With PBE, we obtain for the (10-10) surface of NiFe (R-3m, rhombohedral) (d_slab = 3.6 Å) a mean nearest-neighbor separation of 2.414 Å, a z_max − z_min of the slab's atomic positions of 2.719 Å and a smallest interatomic separation of 2.398 Å.

Calculations on the (100) surface of AlB2N2P (Imm2, orthorhombic) (d_slab = 6.7 Å) with PBE+D3 (remark: doubtful: it includes the strain energy of another functional's geometry) yield a surface energy of 0.92 J/m².

With PBE, we obtain for a 2D slab of ZrSeTe a lattice parameter a of 3.871 Å, a mean nearest-neighbor separation of 2.766 Å, a z_max − z_min of the atomic positions of 3.381 Å and an average distance from Zr to its 6 nearest neighbors of 2.807 Å.

Calculations on the (100) surface of Sc4InN5 (C2/m, monoclinic) (d_slab = 13.8 Å) with PBEsol yield a work function Φ of 3.47 eV.

With PBEsol, we obtain for a (100)-cut slab of indium bismuthide (≈12 Å thick, Bi → P substitution at the outermost Bi sites) a work function Φ of 4.27 eV.

With PBE+D3(BJ), we obtain for Se_{S}^0 in TaWSSe3 (P3m1, trigonal) (24-site supercell, all Δμ = 0 relative to the elemental phases) an energy of formation of 0.45 eV.

Calculations on Ag2CuSn (Pmmn, orthorhombic) with PBE yield a lattice parameter a of 4.724 Å, a b-axis lattice constant of 5.788 Å, a c of 5.238 Å, a D_calc of 9.229 g/cm³, a mean nearest-neighbor separation of 2.892 Å and a smallest interatomic separation of 2.885 Å.

With PBEsol, we obtain for Vac_{C}^0 (site 4 of 5) in Sn2Si4C5Ge (Cm, monoclinic) (36-site supercell, all Δμ = 0 relative to the elemental phases) an energy of formation of 0.79 eV.

Calculations on the (010) surface of TiTaAl4 (Amm2, orthorhombic) (d_slab = 3.9 Å) with PBE (remark: doubtful: it includes the strain energy of another functional's geometry) yield a surface energy of 1.80 J/m².

Calculations on Cd_{In} (site 1 of 2) in InGa2N3 (Cm, monoclinic) (1 in every 4 substituted) with PET-OMat-S (machine-learned potential) yield a substitution energy E_sub of 1.80 eV.

With PBE, we obtain for a neutral Sb vacancy in rock-salt ScSb (Fm-3m) (32-atom cell) a D(E) averaged from about 0.4 eV below to about 0.4 eV above EF of 0.328 states/eV per atom.

With PBE, we obtain for Vac_{S}^0 (site 2 of 3) in a sheet of As4S3Se3 (30-atom host supercell) a z_max − z_min of the atomic positions of 6.072 Å, a mean outward relaxation of the nearest neighbours around the defect of -0.086 Å and a maximum host-atom displacement of 0.442 Å.

With LDA, we obtain for the (11-20) surface of Pb2CGe (R3m, rhombohedral) (d_slab = 4.9 Å) (remark: doubtful) a D(E) averaged from about 0.2 eV below to about 0.2 eV above EF of 0.387 states/eV per atom.

With PBE+D3(BJ), we obtain for Ti_{Br}^0 in α-titanium tribromide (32-atom host supercell) a spin polarisation in the vicinity of the Fermi level of 69.30 %, a total spin magnetic moment of the cell of 9 Bohr magnetons and a maximum site-projected spin moment of 1.045 Bohr magnetons.

Calculations on FeB (Cmcm) with PET-OMat-S (machine-learned potential) yield a mean atomic volume of 8.0 Å3/atom. As measured, FeB (Pnma) has a volume of 8.23 Å³/atom (300 K, diffraction).

Calculations on Li_{i}^0 in GeSi2O6 (C2, monoclinic) (36-site supercell, all Δμ = 0 relative to the elemental phases) with SevenNet-0+D3(BJ) (machine-learned potential) yield an energy of formation of -1.27 eV.